BaAu [Pnma] by MACE-MPA-0 (machine-learned potential) => volume 34.6 Å³/atom [experiment: volume 32.83 Å³/atom (diffraction)]
tetragonal NbMoF6 [P4/mmm, no. 123] by DFT-PBEsol (remark: doubtful) => volume 16.8 Å³/atom
monoclinic WMo2SSe5 [Cm, no. 8] by rev-vdW-DF2 => volume 20.1 Å³/atom
Cd2MgZnTe4 [Amm2] by DFT-HSE06 => volume 33.2 Å³/atom
tetragonal CsMgP [P4/nmm, no. 129] by DFT-HSE06 => volume 29.6 Å³/atom
tetragonal Hf2MoIn [P4/mmm, no. 123] by PET-OMAD-S (machine-learned potential) => volume 19.6 Å³/atom
orthorhombic Co3Cu2Al8 [Cmmm, no. 65] by DFT-PBEsol => volume 14.0 Å³/atom
TiPt4Au4 [Cm] by DFT-HSE06 => volume 16.1 Å³/atom
triclinic SrMg5TeSe5 [P1, no. 1] by DFT-HSE06 => volume 23.0 Å³/atom
orthorhombic La3Rh2In2Ga [Amm2, no. 38] by HSEsol => volume 24.2 Å³/atom
tetragonal CaRh2Ge2 [P4/nmm, no. 129] by DFT-PBEsol => volume 17.5 Å³/atom
trigonal Fe2Co2PtNi [P-3m1, no. 164] by DFT-PBEsol => volume 11.6 Å³/atom
TiRuO4 [P21/c] by DFT-PBEsol => volume 10.3 Å³/atom
trigonal Pd2PTe3 [P-3m1, no. 164] by DFT-PBEsol => volume 22.1 Å³/atom
Ti2NbAl5 [I4/mmm] by DFT-PBEsol => volume 15.7 Å³/atom
Cr4Al5 [I4/mmm] by DFT-PBEsol => volume 13.3 Å³/atom